Formula	Symmetry	Case	Functional	Result	expt.
orthorhombic ZrGeO4	Cmmm	(010) biaxial strain, ε = -0.8%	HSE06	unit-cell parameter a 6.453 angstrom; unit cell dimension b 6.676 angstrom; lattice parameter c 3.035 angstrom; volumetric mass density 5.788 g/cm3; average distance from each atom to its closest neighbor 1.919 angstrom; shortest Ge–X distance (X in the first shell) 1.859 angstrom	-
tetragonal Zn2CdS3	I-4m2	-	r²SCAN	unit-cell parameter a 3.902 angstrom; lattice parameter c 16.84 angstrom; volumetric mass density 4.396 g/cm3; average distance from each atom to its closest neighbor 2.374 angstrom; shortest Zn–X distance (X in the first shell) 2.343 angstrom; first-shell Zn bond distance (max.) 2.350 angstrom	-
orthorhombic Al3InP3Sb	Pmm2	(001) biaxial strain, ε = -3%	HSE06	unit-cell parameter a 3.942 angstrom; unit cell dimension b 3.943 angstrom; lattice parameter c 11.84 angstrom; volumetric mass density 3.704 g/cm3; average distance from each atom to its closest neighbor 2.422 angstrom; shortest Sb–X distance (X in the first shell) 2.586 angstrom	-
orthorhombic AlPdPt2	Fmmm	-	r²SCAN	unit-cell parameter a 7.652 angstrom; unit cell dimension b 7.707 angstrom; lattice parameter c 7.956 angstrom; volumetric mass density 14.82 g/cm3; average distance from each atom to its closest neighbor 2.574 angstrom	-
NiAs-type VP	-	NiAs-type starting geometry	r²SCAN	unit-cell parameter a 3.149 angstrom; lattice parameter c 6.186 angstrom; volumetric mass density 5.120 g/cm3; average distance from each atom to its closest neighbor 2.387 angstrom; minimum V–neighbor distance d_min 2.387 angstrom	a = 3.18, c = 6.22 Å (powder X-ray diffraction), density 4.7 g/cm³ (NiAs type, 298 K)
MgHgO2	R-3m	+1% uniaxial strain along [1-100]	HSE06	unit-cell parameter a 3.239 angstrom; lattice parameter c 18.05 angstrom; volumetric mass density 7.855 g/cm3; average distance from each atom to its closest neighbor 2.017 angstrom; shortest Mg–X distance (X in the first shell) 2.123 angstrom; first-shell Mg bond distance (max.) 2.138 angstrom	-
MgZn4S3Te2	Imm2	+2% uniaxial strain along [100]	r²SCAN	unit-cell parameter a 4.136 angstrom; unit cell dimension b 4.087 angstrom; lattice parameter c 28.23 angstrom; volumetric mass density 4.436 g/cm3; average distance from each atom to its closest neighbor 2.442 angstrom; shortest Te–X distance (X in the first shell) 2.598 angstrom	-
RbCl2F	P4/mmm	-	HSE06	unit-cell parameter a 3.992 angstrom; lattice parameter c 7.008 angstrom; volumetric mass density 2.608 g/cm3; average distance from each atom to its closest neighbor 2.342 angstrom; shortest Cl–X distance (X in the first shell) 2.028 angstrom; first-shell Cl bond distance (max.) 2.028 angstrom	-
ZnWSe4	C2/c	at 3 GPa	rVV10	unit-cell parameter a 7.794 angstrom; unit cell dimension b 16.23 angstrom; lattice parameter c 5.816 angstrom; volumetric mass density 6.634 g/cm3; average distance from each atom to its closest neighbor 2.439 angstrom; shortest Se–X distance (X in the first shell) 2.387 angstrom	-
monoclinic MoWSiGe3	Cm	-0.5% strain applied along the [100] axis	r²SCAN	unit-cell parameter a 8.693 angstrom; unit cell dimension b 3.294 angstrom; lattice parameter c 6.593 angstrom; volumetric mass density 9.980 g/cm3; average distance from each atom to its closest neighbor 2.627 angstrom; shortest Ge–X distance (X in the first shell) 2.601 angstrom	-
orthorhombic CuSbSe	Pnma	-	r²SCAN	unit-cell parameter a 12.35 angstrom; unit cell dimension b 4.127 angstrom; lattice parameter c 5.845 angstrom; volumetric mass density 5.893 g/cm3; average distance from each atom to its closest neighbor 2.462 angstrom	-
triclinic AgCuSrGeS3Se	P1	external pressure of 2 GPa	GGA-PBEsol	unit-cell parameter a 5.948 angstrom; unit cell dimension b 5.970 angstrom; lattice parameter c 6.007 angstrom; volumetric mass density 5.159 g/cm3; average distance from each atom to its closest neighbor 2.378 angstrom; shortest Cu–X distance (X in the first shell) 2.224 angstrom	-
RuN2	Pnnm	+3% uniaxial strain along [001]	r²SCAN	unit-cell parameter a 4.024 angstrom; unit cell dimension b 4.884 angstrom; lattice parameter c 2.792 angstrom; volumetric mass density 7.814 g/cm3; average distance from each atom to its closest neighbor 1.573 angstrom; shortest N–X distance (X in the first shell) 1.329 angstrom	RuN2 (Pnnm): a = 4.073, b = 4.888, c = 2.707 Å (on the paper's own axes)
orthorhombic SnSiO4	Cmmm	-	r²SCAN	unit-cell parameter a 6.254 angstrom; unit cell dimension b 6.426 angstrom; lattice parameter c 2.950 angstrom; volumetric mass density 5.903 g/cm3; average distance from each atom to its closest neighbor 1.834 angstrom	-
TiTa2Nb3N6	P3m1	-	r²SCAN	unit-cell parameter a 2.939 angstrom; lattice parameter c 17.08 angstrom; volumetric mass density 10.04 g/cm3; average distance from each atom to its closest neighbor 2.207 angstrom	-
monoclinic BiAlS2	P2/c	-	r²SCAN	unit-cell parameter a 8.439 angstrom; unit cell dimension b 3.528 angstrom; lattice parameter c 6.092 angstrom; volumetric mass density 5.660 g/cm3; average distance from each atom to its closest neighbor 2.505 angstrom; interaxial angle β in the conventional cell 103.9 °	-